With DFT (r2SCAN), we obtain for RuH3 (Pm-3m, no. 221) a formation energy from the elements of 0.3 eV per atom. With r2SCAN+U, we obtain for Mn2MgF6 (R-3, no. 148) a formation energy from the elements of -3.2 eV per atom. Calculations on TiCaN2 (P63/mmc, no. 194) with DFT (r2SCAN) yield a formation energy from the elements of -1.6 eV per atom. Calculations on SnPdAc (Imm2, no. 44) with DFT (r2SCAN) yield a formation energy from the elements of -0.9 eV per atom. Calculations on Cd5AgNa2 (I4/mmm, no. 139) with DFT (r2SCAN) yield a formation energy from the elements of 0.0 eV per atom. With r2SCANh, we obtain for CuTb3GeO7 (P63, no. 173) a formation energy from the elements of -2.9 eV per atom. With DFT (PBE), we obtain for HfNiAs (Pnma) a formation energy from the elements of -0.8 eV per atom. With BEEF-vdW, we obtain for BeYbSi (P4/nmm, no. 129) a formation energy from the elements of -0.3 eV per atom. With DFT (r2SCAN), we obtain for C15 Ir2Sc (Fd-3m, no. 227) a formation energy from the elements of -0.8 eV per atom. Experimentally, it has a formation enthalpy of -198.9 kJ/mol (powder, direct synthesis calorimetry). Calculations on Na2PdAg3 (R-3m) with DFT (PBE) yield a formation energy from the elements of -0.1 eV per atom. With DFT (r2SCAN), we obtain for SnIn3Ba (I4mm, no. 107) a formation energy from the elements of -0.5 eV per atom. With DFT (r2SCAN), we obtain for Cu3Ca2NaSb3 (Pnma, no. 62) a formation energy from the elements of -0.6 eV per atom. With r2SCAN+rVV10, we obtain for Ti2O3 (Immm, no. 71) a formation energy from the elements of -3.2 eV per atom. As measured, Ti2O3 (R-3c) has a formation enthalpy of -1518 kJ/mol (298 K). With DFT (r2SCAN), we obtain for Ga4Au4Na (I422, no. 97) a formation energy from the elements of -0.3 eV per atom. With DFT (r2SCAN), we obtain for InZnPt4Si (P4/mmm, no. 123) a formation energy from the elements of -0.6 eV per atom. With r2SCAN+rVV10, we obtain for CsPbSn4 (P6/mmm) a formation energy from the elements of -0.1 eV per atom. With DFT (r2SCAN), we obtain for AlTi3 (P63/mmc, no. 194) a formation energy from the elements of -0.3 eV per atom. Experiment gives it a formation enthalpy of -96 kJ/mol. With DFT (r2SCAN), we obtain for FeWP (Pnma, no. 62) (ISPIN = 1) a formation energy from the elements of -0.3 eV per atom. With DFT (r2SCAN), we obtain for Y2C2I (C2/c, no. 15) a formation energy from the elements of -0.8 eV per atom. Calculations on AgPb2Hg2O6 (C2/m) with DFT (r2SCAN) yield a formation energy from the elements of -0.6 eV per atom. With DFT (r2SCAN), we obtain for Co3YB2 (P6/mmm, no. 191) (ISPIN = 1) a formation energy from the elements of -0.4 eV per atom. Calculations on wurtzite AlSb with r2SCAN+rVV10 yield a formation energy from the elements of -0.2 eV per atom. When AlSb (zincblende, F-43m) is measured, the formation enthalpy is -50.2 kJ/mol (300 K). With hybrid DFT (HSE06), we obtain for BeZn2O3 (Cmc21, no. 36) a formation energy from the elements of -2.0 eV per atom. With DFT (r2SCAN), we obtain for ordered K0.5Li0.5Bi (P4/mmm, no. 123) a formation energy from the elements of -0.4 eV per atom. Calculations on Al2InRbTe4 (I422, no. 97) with r2SCAN+rVV10 yield a formation energy from the elements of -0.7 eV per atom. With optB86b-vdW, we obtain for Pd3P2S8 (P-3m1, no. 164) a formation energy from the elements of -0.3 eV per atom. Calculations on CrNaTe2 (P-3m1, no. 164) with r2SCAN+rVV10 yield a formation energy from the elements of -0.8 eV per atom. With r2SCAN+rVV10, we obtain for Sn2In2Hg (P21/m, no. 11) a formation energy from the elements of 0.1 eV per atom. With r2SCAN+rVV10, we obtain for RhTe2 (C2/m, no. 12) a formation energy from the elements of -0.5 eV per atom. With r2SCAN+rVV10, we obtain for Rb2TeSe2 (Imm2) a formation energy from the elements of -1.0 eV per atom. Calculations on Bi4RuBr2 (C2/m, no. 12) with r2SCAN+rVV10 yield a formation energy from the elements of -0.3 eV per atom. Calculations on CaPb2TeO6 (R-3) with DFT (r2SCAN) yield a formation energy from the elements of -1.7 eV per atom.